{"compound": "vacancy-ordered double perovskite rubidium chloroplatinate", "space_group": "Fm-3m, no. 225", "system": "+1% (001) biaxial strain", "method": "DD-RSH-CAM", "calculated band gap Eg [eV]": 4.98}
{"compound": "CaCuFeGe2", "space_group": "I-4m2", "method": "HSE06", "remark": "not the ground state", "calculated band gap Eg [eV]": 0.00}
{"compound": "Pb2CdSnTe4", "space_group": "R3m", "method": "LDA", "calculated band gap Eg [eV]": 0.21}
{"compound": "BiNS2F6", "space_group": "Cmmm, no. 65", "system": "[100]–[010] shear strain: +2.25%", "method": "GW (G₀W₀@HSE06)", "calculated band gap Eg [eV]": 5.63}
{"compound": "ZrIr6Al", "space_group": "P4/mmm, no. 123", "system": "uniaxial [001] strain of -2%", "method": "r2SCAN", "calculated band gap Eg [eV]": 0.00}
{"compound": "C4H5NO4S", "space_group": "P-1, no. 2", "method": "HSE06+D3(BJ)", "calculated band gap Eg [eV]": 4.99}
{"compound": "Co10CuPd", "space_group": "Cm, no. 8", "method": "MS-B86bl", "calculated band gap Eg [eV]": 0.00}
{"compound": "SNF", "space_group": "P-42_1c, no. 114", "method": "GW (G₀W₀@r2SCAN)", "calculated band gap Eg [eV]": 5.94}
{"compound": "HP1-silicon(IV) sulfide", "space_group": "P2_1/c, no. 14", "system": "[010]–[100] shear strain: +3.6%", "method": "GW (G₀W₀@r2SCAN)", "calculated band gap Eg [eV]": 5.03}
{"compound": "C2H12B2N2", "space_group": "P2_1/c, no. 14", "method": "ωB97X", "calculated band gap Eg [eV]": 12.48}
{"compound": "β-plumbous oxide", "space_group": "Pbcm, no. 57", "system": "+3.6% (100) biaxial strain", "method": "DD-RSH-CAM", "calculated band gap Eg [eV]": 3.34, "lab value": "unstrained PbO (Pbcm): band gap = 2.7 eV (at an unstated temperature)"}
{"compound": "In5Ga3Se8", "space_group": "Pm, no. 6", "method": "SCAN", "calculated band gap Eg [eV]": 0.78}